Computed values

| Crystal | Space group | System | Method | Remark | Result | observed |
|---|---|---|---|---|---|---|
| ScAlO3 | R32 | - | SevenNet-l3i5 (machine-learned potential) | - | K0 196 GPa | ScAlO3 (GdFeO3-type perovskite, Pnma): bulk modulus 218 GPa (isothermal, from high-pressure compression) |
| monoclinic LuYSi2O7 | C2/m | - | GGA-PBEsol | - | formation enthalpy -3.3 eV per atom | - |
| tetragonal Al6Sb5Bi | P-4m2 | - | GGA-PBEsol | - | hole conductivity effective mass (directional harmonic mean) 0.132 m₀ | - |
| orthorhombic SiGe | Pmna | under +4.5% shear between [100] and [010] | MACE-MPA-0 (machine-learned potential) | without LO-TO splitting | top zone-centre optical mode 419 1/cm | Si0.5Ge0.5 (diamond-type random alloy, Fd-3m): highest zone-centre phonon 490 cm⁻¹ (film, 300 K, Raman scattering) |